With HSE12, we obtain for SrSb₂SnO₆ (space group R3) a theoretical minimum direct band gap of 4.566 eV. Calculations on InGa5P5Sb (space group P3m1) (on the lattice of InGa5As5Sb) with vdW-DF3-opt1 yield a theoretical energy band gap of 0.00 eV. With HSE06, we obtain for Ba₂Ca₂As₂O (space group I4/mmm) a wavenumber of the lowest-lying optical phonon at the Brillouin zone centre (negative if imaginary) of 69.38 cm^-1. Calculations on NaInSTe (space group Cc) with r²SCAN yield a theoretical minimum direct band gap of 2.007 eV. With SCAN, we obtain for ZrRuSe (space group F4̄3m) (using the ZrRuTe cell parameters) a theoretical energy band gap of 0.00 eV. Calculations on BaPd₂Al (space group Pmmn) with PET-OMat-S (machine-learned potential) yield a V/N of 24.6 A^3/atom. With LDA, we obtain for PdPt5Ag2 (space group Immm) (-1.6% uniaxial strain along [001]) an electronic DOS in a window of about ±0.2 eV centered on the Fermi energy of 0.995 states/eV per atom. Calculations on MgCd2Zn2Se5 (space group Imm2) with HISS yield a theoretical energy band gap of 2.52 eV. Calculations on rutile tin dioxide (space group P4₂/mnm) with rigid-ion Morse (force field) yield a V/N of 12.0 A^3/atom. Measurements on SnO2 (P42/mnm) find a volume of 11.92 Å³/atom (diffraction). Calculations on Ge₂SiC (space group Pmm2) (biaxially strained by +1.5% in the (001) plane) with PBEsol yield an electronic DOS in a window of about ±0.2 eV centered on the Fermi energy of 0.218 states/eV per atom, an average v_F of 9.091 10⁵ m/s, an orientationally averaged unscreened plasma frequency of 5.674 eV and a direction-averaged ρλ of 15.10 10⁻¹⁶ Ω m². With LC-ωPBE, we obtain for LuInSb₂O₈ (space group Cm) a theoretical minimum direct band gap of 9.327 eV. With HSE06, we obtain for YAgCuIn (space group Imm2) a V/N of 19.9 A^3/atom. With r²SCAN, we obtain for Hf2TiGeO8 (space group C222) (on the lattice of Hf2SnGeO8) a mean nearest-neighbour (NN) spacing of 1.971 Å and a mean distance d_avg of the 6 nearest atoms from the Ti site of 1.999 Å. Calculations on TiGe (space group P4/mmm) with PBEsol+SOC yield an electronic DOS in a window of about ±0.2 eV centered on the Fermi energy of 0.582 states/eV per atom and an average v_F of 4.008 10⁵ m/s. Calculations on Ba₂Se₂S (space group P1̄) with PBEsol yield a ⟨d_NN⟩ for S of 2.581 Å. With vdW-DF2, we obtain for CSi₃ (space group Fmm2) an electronic DOS in a window of about ±0.2 eV centered on the Fermi energy of 0.049 states/eV per atom. Calculations on FrKAg₂Te₂ (space group P3̄m1) with HSE06 yield a unit-cell parameter a of 4.837 Å, a cell length c of 10.64 Å, a mass per unit volume of 5.647 g/cm^3 and a mean nearest-neighbour (NN) spacing of 3.145 Å. With rSCAN, we obtain for BaCuP (space group P6̄m2) a theoretical energy band gap of 0.18 eV. Calculations on 8H-zinc sulfide ((101̄0) biaxial strain, ε_∥ = -3.6%, ε_⊥ = 0) with MACE-MPA-0 (machine-learned potential) (remark: without LO-TO splitting) yield a highest optical phonon frequency at Γ of 360 cm^-1. In experiments on unstrained ZnS (F-43m), the highest zone-centre phonon is 277 cm⁻¹ (Raman scattering at room temperature). Calculations on AuGeAs₂ (space group C2/m) (at a pressure of 20 GPa) with r2SCAN-L yield a theoretical energy band gap of 0.00 eV. With WC, we obtain for MgMn₃SeTe₃ (space group C2) a largest on-site spin moment of 4.010 μ_B. With SG4, we obtain for Mg3Ag2In (space group P4/mmm) an incompressibility of 61 GPa. With PBEsol, we obtain for MgHg2Se2Te (space group Cmc21) a V/N of 29.7 A^3/atom. With PBEsol+DMFT, we obtain for GaPV₂O₈ (space group C2/m) (using the AlGaV₂O₈ cell parameters) a max. long-lived d moment (PM state) of 0.977 μ_B and a max. instantaneous d moment of 1.559 μ_B.